Crystal; Space group; System; Method; Remark; Result; expt.
ordered Ba1.5Sr0.5C3; P1, #1; -; r2SCAN+rVV10; -; volume 19.5 Å³/atom; -
SnGe4Si5; I-4; (210) surface; r²SCAN; -; surface energy 1.29 J/m2; -
Heusler ScCu2In; Fm-3m; -; r²SCAN; -; bulk modulus 109 GPa; -
H2Si2O3; C2, #5; -; r2SCAN+D4; -; bulk modulus 21 GPa; -
WN2; P-6m2, #187; -; r²SCAN; -; "density 12.32 g/cm³; cohesive energy 6.21 eV/atom"; WN2 (phase not stated): density = 7.7 g/cm³ (298 K)
LiMg14InS16; I4/mmm, #139; -; the study of doping limits (r2SCAN, against HSE06's band edges); -; "p-type doping limit above the valence-band top 1.12 eV; n-type doping limit below the conduction-band bottom 1.05 eV; lower doping limit 1.05 eV"; -
RhPdIn2; Fm-3m, #225; (110) surface; r²SCAN; -; adsorption energy of whole H2 in r2SCAN -0.19 eV; -
MgB16N16; R3m, #160; -; r²SCAN; -; "shear modulus 358 GPa; Young's modulus 807 GPa"; -
Na2AgSb; Cmcm; (100) surface; r²SCAN; -; ionization energy 2.89 eV; -
CuInPb2; I4/mcm, #140; -; r²SCAN; -; formation energy 0.04 eV/atom; -
Ge6B7As6N7; P-6; -; r²SCAN; -; volume 17.6 Å³/atom; -
ZrAgZn; P6_3/mmc, #194; (21-30) surface; r²SCAN; -; work function 4.57 eV; -
FeCo2Ni2; I4/mmm, #139; (105) surface; RPBE; -; adsorption energy of O by RPBE -0.29 eV; -
Sn6Sb4OTe; Cm, #8; -; r²SCAN; -; bulk modulus 37 GPa; -
Gd4V3O4Se5; R-3m, #166; -; r²SCAN; -; formation energy -2.46 eV/atom; -
Mn2FeAl; Pmma, #51; (001) surface; r²SCAN; -; work function 4.21 eV; -
Sr2Bi; I-42d, #122; -; r²SCAN; -; volume 43.0 Å³/atom; Sr2Bi (I4/mmm): volume = 36.98 Å³/atom (diffraction)
Ta2IrAl3; P6_3/mmc, #194; -; r²SCAN; -; bulk modulus 202 GPa; -
double perovskite Ba2ScSbO6; -; -; r²SCAN; -; energy above competing phases -126 meV/atom; -
TiVN; P4/nmm, #129; -; r²SCAN; -; bulk modulus 242 GPa; -
TlSr2Cl5; P2_1/c, #14; (010) surface; r2SCAN+rVV10; -; surface energy 0.32 J/m2; -
CsCl-type CsI; -; -; r2SCAN+rVV10; -; volume 46.7 Å³/atom; volume = 47.62 Å³/atom (diffraction)
CsBa3(CN2)(N3)F4; P2_12_12, #18; (001) surface; r2SCAN+rVV10; -; "semilocal electron affinity 1.62 eV; semilocal ionisation energy 4.91 eV"; -
Hf2ON2; P1, #1; -; HSE; -; theoretical least direct gap 3.27 eV; -
YPaAs2; P4/nmm, #129; -; r²SCAN; the magnetic order is undecided; "largest atomic moment 0.43 μB; magnetisation 0.00 T; size of the spin polarisation at Fermi level 0.00 %; lead of parallel spins over the best other order -2 meV per magnetic atom"; -
DyAl3C3; P63/mmc; -; the study of doping limits (r2SCAN, against HSE06's band edges); -; "n-type doping limit below the conduction-band bottom -1.19 eV; p-type doping limit above the valence-band top -0.05 eV"; -
Bi2Si2O7; Aea2, #41; -; DD-RSH-CAM with spin-orbit coupling; -; theoretical band gap 5.38 eV; -
W5Mo4Re3Si24; C2/m, #12; -; r²SCAN; -; net magnetic moment 0.00 μB/atom; -
Sn3Se4S; C2/m, #12; -; r2SCAN+rVV10; -; "share of the equilibrium shape on its main form of face 55 %; flatness of the equilibrium shape 2.03; elongation of the equilibrium shape 2.1; formation energy of a 5 nm particle -0.349 eV per atom"; -
HgIn2SnSe2S4; I41/amd; interstitial Ag; r2SCAN+rVV10; may include the filling of a band; binding energy of one added Ag atom 0.19 eV; -
NiPdGe; P4/nmm, #129; -; r²SCAN; -; "shear modulus 58 GPa; Young's modulus 156 GPa"; -
Mg5Hf13N16; P2/m, #10; -; r²SCAN; -; net magnetic moment 0.00 μB/atom; -